First-principles data

Calculations on Ge5C in I-4m2 with TPSS yield a density of electronic states g(E) within roughly 0.2 eV on either side of the Fermi level of 0.095 states/eV per atom.
With r²SCAN, we obtain for orthorhombic Bi2ZrO5 in Cmc2_1, #36 a calculated energy band gap of 3.10 eV.
With HSE, we obtain for trigonal InAl3N3As in P3m1, #156 a volume of 14.2 Å3/atom.
Calculations on Ca2WO5 in C2 with r²SCAN yield a volume of 15.0 Å3/atom.
With DFT-LDA, we obtain for tetragonal HfZr2Cu in P4/mmm, #123 (under biaxial strain of -0.8% in the (001) plane) a volume of 18.6 Å3/atom.
With HSE, we obtain for tetragonal Hf4RuCo in I422, #97 a calculated energy band gap of 0.00 eV.
With HSE, we obtain for tetragonal BaTiN2 in P4/nmm, #129 a volume of 15.8 Å3/atom.
With r²SCAN, we obtain for ZnCN2 in I-42d (-1% uniaxial strain along [110]) a strain energy per atom of 0.224 meV/atom and a uniaxial stress (+ tensile, − compressive) of -0.547 GPa.
Calculations on tetragonal Co2WSi3 in P-4m2, #115 with HSE yield a calculated energy band gap of 0.61 eV.
With optB86b-vdW, we obtain for trigonal BeZn5S4Se2 in P3m1, #156 an average electron effective mass of 0.17 m_0.
Calculations on orthorhombic SnGe2Si5 in Pmm2, #25 with DFT-LDA yield an E_f of 0.08 eV/atom.
With GGA-PBEsol, we obtain for monoclinic bismuth niobate in C2/c, #15 (+2% biaxial strain in (001), no Poisson relaxation) a calculated minimum direct band gap of 2.731 eV. Measurements on unstrained BiNbO4 (P-1) find a band gap of 3.36 eV (powder, diffuse reflectance).
With GGA-PBEsol, we obtain for monoclinic Na4GaI2Cl3 in Cm, #8 an average electronic part of the relative permittivity of 3.579 and a n∞ (orientational average) of 1.892.
Calculations on tetragonal GaAlN2 in P4/mmm, #123 (under uniaxial strain of -3% in the [100] direction) with SCAN0 yield a calculated energy band gap of 3.47 eV.
With DFT-LDA, we obtain for tetragonal YNi2Si2 in I4/mmm, #139 a volume of 14.2 Å3/atom. When it is measured, the volume is 14.97 Å³/atom (diffraction).
With GGA-PBEsol, we obtain for trigonal MgSrAu2Zn2 in P-3m1, #164 a lowest q = 0 optical phonon frequency ν_opt (minus sign if imaginary) of 54.93 cm-1, an ab-plane electron-phonon resistivity at 300 K of 8.390 uOhm cm, a λep of 0.362 and a mean free path of electrons at 300 K of 11.34 nm.